DFT results

Task: estimate the HSE06+D3 result for Cu3Ge4Te2I7 (P3m1, #156).
Answer: calculated band gap 1.06 eV

Q: What does r²SCAN give for Ca2B6O11 (P21/c, #14)?
A: The magnetic moment is 0.00 μB/atom.

Q: What does r2SCAN+rVV10 give for Cs2SrCl4 (I-42d, #122)?
A: The formation energy is -2.54 eV/atom.

In experiments on BaSbO3 (breathing-distorted cubic perovskite, Fm-3m), the highest zone-centre phonon is 672 cm⁻¹ (powder, Raman scattering).
Q: What does a learned potential, harmonic, on a structure that the potential relaxed and DFT didn't give for BaSbO3 (P-1)?
A: The lowest optical phonon at Γ (negative if imaginary) by a learned potential is 34 cm⁻¹, the highest phonon at Γ without the LO shift by a learned potential is 693 cm⁻¹, the lowest phonon among the waves that double the cell (negative if imaginary) by a learned potential is -23 cm⁻¹, the most imaginary phonon (negative, or 0 if there is none) by a learned potential is -23 cm⁻¹ and the top of the phonon spectrum by a learned potential is 706 cm⁻¹.

When NaH (Fm-3m) is measured, the formation enthalpy is -56.44 kJ/mol, or -0.2925 eV/atom (powder, 298 K, calorimetry).
Q: What does r²SCAN give for NaCl-type NaH?
A: The formation energy is -0.28 eV/atom.

When CaTh(PO4)2 (brabantite, monazite type, P21/c) is measured, the density is 5.26 g/cm³ (X-ray density, unheated natural mineral, X-ray diffraction).
Task: estimate the r²SCAN result for CaTh(PO4)2 (Pc, #7).
Answer: density 5.29 g/cm³, energy above competing phases 13 meV/atom and cohesive energy 6.33 eV/atom

Task: estimate the r2SCAN+rVV10 result for WOBr4 (I4, #79).
Answer: calculated Kane energy of the transition across the least direct gap 1.57 eV and calculated height of the onset of absorption above the band gap 0.00 eV

Task: estimate the HSE result for WOCl4 (I4).
Answer: calculated band gap 2.93 eV

Q: What does phonons alone in PBEsol, at 300 K give for TlTaSe2 (P63/mmc, #194)?
A: The mean free path of electrons at 300 K is 5.9 nm.

Task: estimate the r²SCAN result for Ca5Ga2N4 (Cmce, #64).
Answer: formation energy -0.93 eV/atom

Task: estimate the HSE result for ZnBe4S5 (I-4, #82).
Answer: calculated least direct gap 4.66 eV, density 2.84 g/cm³ and energy above competing phases 17 meV/atom

Q: What does r2SCAN+rVV10 give for NaLaBiSb (P4/nmm)?
A: The calculated band gap is 0.00 eV.